Simulation summary

compound; symmetry; system; theory; remark; theoretical energy band gap [eV]; observed
trigonal V2CrRuN4; #156; -3.6% strain along the [1-100] axis, no transverse cell relaxation; DFT-PBEsol; -; 0.00; -
monoclinic LaWN3; #12; -; DFT-HSE06; -; 0.84; LaWN3 (R3c): band gap 1.2 eV (powder)
monoclinic GeCl2Br2; #15; -; DD-RSH-CAM; -; 6.88; -
tetragonal YBa2Au3O6; #123; constrained to the YBa2Cu3O6 lattice; DFT-HSE06; -; 0.00; -
trigonal Hf2Sn3Te10; #164; +2% (0001) biaxial strain; r2SCAN+rVV10; -; 0.00; -
monoclinic W2S3; #11; ε_biax = +1% in the (001) plane, all other strains zero; DFT-PBEsol; -; 0.00; -
YI3O9; P21/c; -; DFT-HSE06; doubtful: the cell isn't fully relaxed; 5.40; -
trigonal Cd6Rh2Pt; #164; -; PBEsol+DMFT; -; 0.00; -
FeAu8; I4/mmm; -; DFT (LDA); -; 0.00; -
monoclinic In3Ga4AlAs8; #6; -1% (010) biaxial strain; evGW0@r2SCAN; -; 0.88; -
tetragonal VFe2Ni3; #123; +0.8% (001) biaxial strain; DFT-PBEsol; -; 0.00; -
TaNb3C2N2; P3m1; -; DFT (LDA); -; 0.00; -
rhombohedral CaCu4As2; #166; shear strain of +1.2% between the [11-20] and [1-100] directions; DFT (LDA); -; 0.00; -
orthorhombic Sc2GaSb; #63; -3.6% strain along the [001] axis, no transverse cell relaxation; DFT-HSE06; -; 0.00; -
monoclinic Pb7SnS6Se2; #12; -1.5% (100) biaxial strain; DFT-HSE06; -; 0.41; -
monoclinic Ni2Fe2Co2Pd; #8; R3m ordered phase, 0% dissimilar pairs; HSEsol; -; 0.00; -